DFT results

antiferrodistortive strontium titanium trioxide (100) (slab thickness = 5.6 Å) was studied in r2SCAN+D3(BJ)-ATM, where its calculated smallest direct gap equals 3.549 eV. Experimentally, bulk SrTiO3 (perovskite, I4/mcm) has a band gap of 3.26 eV (single crystal, 3 K, optical absorption). body-centered tetragonal carbon (101) (film thickness: 4.3 Å, termination: H) was studied in HSE06, where its calculated smallest direct gap equals 4.635 eV. Experimentally, bulk C (diamond, Fd-3m) has a smallest direct gap of 7.02 eV (single crystal, 295 K, type IIb, optical). NaLiCl2 (110) (P4/mmm) (slab thickness = 5.4 Å) was studied in revPBE, where its calculated smallest direct gap equals 5.606 eV. strontium hydride bromide (100) (P4/nmm) (slab thickness = 12.5 Å) was studied in HSE06@PBE, where its calculated smallest direct gap equals 4.725 eV.